DFT results

Calculations on cubic ScZrRuFe in F-43m, no. 216 with r²SCAN yield a computed E_g of 0.00 eV.
With HSEsol, we obtain for the (110) cubic LiCaCoH6 surface in F-43m, no. 216 (7.1 Å film) a computed E_g of 4.24 eV.
With HSE, we obtain for the (001) surface of AuAsTe in Pnma (8.6 Å film) a computed E_g of 0.00 eV.
With SOGGA, we obtain for trigonal CoS2O6F2 (cobalt(II) fluorosulfate) in P-3, no. 147 a computed E_g of 0.36 eV.
Calculations on a slab model of the (110) surface of Co2PtNi2 (about 7 Å thick (on the ordered crystal's own axes), with Pd for the outermost Pt) with GGA-PBEsol yield a computed E_g of 0.00 eV.
Calculations on a (001) film of ZrMnGe (about 14 Å thick (on the ordered crystal's own axes), with Ta for the outermost Zr) with HSE yield a computed E_g of 0.00 eV.
Calculations on monoclinic FrNa2Li2CuP2 in C2/m, no. 12 with r²SCAN yield a computed E_g of 1.27 eV.
With GGA-PBEsol, we obtain for orthorhombic LaAuAl in Imm2, no. 44 a computed E_g of 0.00 eV.
As measured, NpO2 (Fm-3m) has a band gap of 2.85 eV (film, 295 K, optical absorption). Calculations on the (110) fluorite neptunium dioxide surface (3.8 Å film) with r²SCAN (remark: doubtful: so small a gap may close between the k-points) yield a computed E_g of 0.06 eV.
Calculations on the (100) orthorhombic Ga2BN2P surface in Imm2, no. 44 (6.4 Å film) with PBEsol+D3(BJ) yield a computed E_g of 1.74 eV.
With GLLB-SC, we obtain for a 2D slab of triclinic NbSe2Cl2 in P-1, no. 2 (1 layer) a computed E_g of 2.20 eV.
Experiment gives bulk Ni3Al (Cu3Au type, Pm-3m) a band gap of 0 eV (a metal, no gap). With WC, we obtain for the (100) surface plane of orthorhombic Ni3Al (trinickel aluminide) in Pmmn, no. 59 (4.0 Å film) a computed E_g of 0.00 eV.
With DFT-LDA, we obtain for a 2D slab of rhombohedral YHBrI in R3m, no. 160 (1 layer) a computed E_g of 3.39 eV.
With r²SCAN, we obtain for hexagonal SrGa5 in P6/mmm, no. 191 a computed E_g of 0.00 eV.
With SG4, we obtain for the (100) orthorhombic Hg3STe2 surface in Cmc21, no. 36 (20.0 Å film) a computed E_g of 0.19 eV.
Calculations on a slab model of the (010) surface of ScTiGe4 (about 9 Å thick (on the ordered crystal's own axes)) with HSE yield a computed E_g of 0.00 eV.
With r²SCAN+D3(BJ), we obtain for the (110) tetragonal SrCuGe surface in I41md, no. 109 (7.6 Å film) a computed E_g of 0.00 eV.
Calculations on a slab model of the (001) surface of Au4Cu2Zn3 (about 12 Å thick (on the ordered crystal's own axes), with Cd for the outermost Au) with vdW-DF-cx yield a computed E_g of 0.00 eV.
With r²SCAN, we obtain for the (010) orthorhombic La2Cu2O5 surface in Pbam, no. 55 (15.6 Å film) a computed E_g of 0.00 eV.
With SOGGA, we obtain for the (100) surface of Mn5Co in Cmmm (7.0 Å film) (remark: doubtful) a computed E_g of 0.00 eV.
Calculations on the (010) monoclinic RbInP surface in C2/m, no. 12 (6.2 Å film) with HSE yield a computed E_g of 0.64 eV.
In the lab, Fe3Al (Fm-3m) shows a band gap of 0 eV (metallic, no gap). With GGA-PBEsol, we obtain for orthorhombic Fe3Al (triiron aluminide) in Immm, no. 71 a computed E_g of 0.00 eV.
With v2-sregTM, we obtain for hexagonal NbMo2N3 in P6322, no. 182 a computed E_g of 0.00 eV.
Calculations on orthorhombic Ti3Ni4Ge2SnSi in Imm2, no. 44 with HSE yield a computed E_g of 0.00 eV.
Calculations on the (001) orthorhombic YPdGa surface in Pnma, no. 62 (11.3 Å film) with HSE yield a computed E_g of 0.00 eV.
With HSE, we obtain for tetragonal UPTe in I4/mmm, no. 139 a computed E_g of 0.00 eV.
Calculations on L12 TaCo3 with MS1 yield a computed E_g of 0.00 eV.
With HSE12s+SOC, we obtain for a slab model of the (010) surface of TiMo3 (about 9 Å thick ({110} on the underlying cubic axes), with Nb for the outermost Ti) a computed E_g of 0.00 eV.
Calculations on the (001) orthorhombic Ir2Si surface in Pnma, no. 62 (3.8 Å film) with r²SCAN yield a computed E_g of 0.00 eV.
With HSE06+D3(BJ), we obtain for Ni5SiSe2 in I4/mmm a computed E_g of 0.00 eV.
With HSE12s, we obtain for trigonal Ni4Co8PdPt3 in P3m1, no. 156 a computed E_g of 0.00 eV.
Calculations on the (11-20) trigonal Ca2MgO3 surface in P-3m1, no. 164 (9.7 Å film) with sX-LDA yield a computed E_g of 3.41 eV.